DFT results

According to DFT-PBE, TiNbC2 (P4/mmm) has a second-order elastic constant C13 of 109.7 GPa, a second-order elastic constant C33 of 626.6 GPa, a second-order elastic constant C44 of 185.4 GPa, a ν_VRH of 0.201, a vL (polycrystal) of 9.347 km s⁻¹ and a S-wave velocity of the polycrystalline material of 5.721 km s⁻¹. According to DFT-PBE, CdCuO2 (P-4m2) has a second-order elastic constant C13 of 73.41 GPa, a second-order elastic constant C33 of 108.9 GPa, a second-order elastic constant C44 of 21.29 GPa, a ν_VRH of 0.368, a vL (polycrystal) of 4.893 km s⁻¹ and a S-wave velocity of the polycrystalline material of 2.238 km s⁻¹. At the DFT-PBEsol level, ordered Sn0.2Si0.8C (P3m1) shows a second-order elastic constant C13 of 61.97 GPa, a second-order elastic constant C33 of 489.3 GPa and a second-order elastic constant C44 of 126.0 GPa. According to DFT-PBEsol, ZrTiN2 (P4/mmm) has a second-order elastic constant C13 of 117.0 GPa, a second-order elastic constant C33 of 609.4 GPa, a second-order elastic constant C44 of 140.7 GPa, a ν_VRH of 0.236, a vL (polycrystal) of 8.888 km s⁻¹ and a S-wave velocity of the polycrystalline material of 5.223 km s⁻¹. According to AM05, hcp ruthenium has a second-order elastic constant C13 of 190.8 GPa, a second-order elastic constant C33 of 732.0 GPa, a second-order elastic constant C44 of 213.5 GPa, a ν_VRH of 0.238, a vL (polycrystal) of 7.179 km s⁻¹ and a S-wave velocity of the polycrystalline material of 4.212 km s⁻¹. In experiments on it, the C13 is 168 GPa, the C33 is 624.2 GPa (hcp), the C44 is 189.1 GPa, the Poisson's ratio is 0.25 (hcp), the longitudinal speed of sound is 6.75 km/s (single crystal) and the transverse speed of sound is 3668 m/s (polycrystal, 293 K). At the DFT-PBEsol level, HfSiC2 (P6_3mc) shows a second-order elastic constant C13 of 127.8 GPa, a second-order elastic constant C33 of 266.3 GPa, a second-order elastic constant C44 of 29.94 GPa, a ν_VRH of 0.354, a vL (polycrystal) of 5.809 km s⁻¹ and a S-wave velocity of the polycrystalline material of 2.762 km s⁻¹. At the DFT-PBEsol level, TaRhCo2 (P4/mmm) shows a second-order elastic constant C13 of 198.4 GPa, a second-order elastic constant C33 of 413.1 GPa, a second-order elastic constant C44 of 198.4 GPa, a ν_VRH of 0.266, a vL (polycrystal) of 6.028 km s⁻¹ and a S-wave velocity of the polycrystalline material of 3.404 km s⁻¹. According to DFT-PBE, MoTiSi2 (P-6m2) has a second-order elastic constant C13 of 141.9 GPa, a second-order elastic constant C33 of 305.2 GPa, a second-order elastic constant C44 of 132.4 GPa, a ν_VRH of 0.287, a vL (polycrystal) of 6.917 km s⁻¹ and a S-wave velocity of the polycrystalline material of 3.782 km s⁻¹. At the r2SCAN+rVV10 level, ordered In0.5Ga0.5N (R-3m) shows a second-order elastic constant C13 of 98.93 GPa, a second-order elastic constant C33 of 444.2 GPa, a second-order elastic constant C44 of 116.2 GPa, a ν_VRH of 0.275, a vL (polycrystal) of 6.704 km s⁻¹ and a S-wave velocity of the polycrystalline material of 3.734 km s⁻¹. At the DFT-PBEsol level, Ga2AlP3 (I-4m2) (fixed Ga2AlAs3 cell) shows a second-order elastic constant C13 of 26.06 GPa, a second-order elastic constant C33 of 94.70 GPa, a second-order elastic constant C44 of 53.87 GPa, a ν_VRH of 0.148, a vL (polycrystal) of 5.875 km s⁻¹ and a S-wave velocity of the polycrystalline material of 3.778 km s⁻¹. According to PBEsol+D3, ordered AlSe0.75S0.25 (P3m1) has a second-order elastic constant C13 of 14.54 GPa, a second-order elastic constant C33 of 45.04 GPa and a second-order elastic constant C44 of 11.78 GPa. At the DFT-PBEsol level, AgCu3O2 (R-3m) shows a second-order elastic constant C13 of 85.08 GPa, a second-order elastic constant C33 of 110.1 GPa, a second-order elastic constant C44 of 6.16 GPa, a ν_VRH of 0.443, a vL (polycrystal) of 3.940 km s⁻¹ and a S-wave velocity of the polycrystalline material of 1.265 km s⁻¹. At the PW91 level, Al3NP2 (I-4m2) shows a second-order elastic constant C13 of 75.83 GPa, a second-order elastic constant C33 of 130.2 GPa, a second-order elastic constant C44 of 68.22 GPa, a ν_VRH of 0.265, a Vickers hardness HV from an empirical formula of 8.408 GPa and a vL (polycrystal) of 8.272 km s⁻¹. According to DFT-PBEsol, YAlN2 (P3m1) has a second-order elastic constant C13 of 117.2 GPa, a second-order elastic constant C33 of 198.7 GPa, a second-order elastic constant C44 of 29.85 GPa, a ν_VRH of 0.368, a vL (polycrystal) of 6.739 km s⁻¹ and a S-wave velocity of the polycrystalline material of 3.082 km s⁻¹. At the PBE+D3(BJ) level, LuTlPI (R3m) shows a second-order elastic constant C13 of 11.09 GPa, a second-order elastic constant C33 of 29.52 GPa, a second-order elastic constant C44 of 9.01 GPa and a ν_VRH of 0.249. According to DFT-PBEsol, TaIrCo2 (P4/mmm) has a second-order elastic constant C13 of 205.0 GPa, a second-order elastic constant C33 of 443.9 GPa, a second-order elastic constant C44 of 211.5 GPa, a ν_VRH of 0.264, a vL (polycrystal) of 5.688 km s⁻¹ and a S-wave velocity of the polycrystalline material of 3.219 km s⁻¹.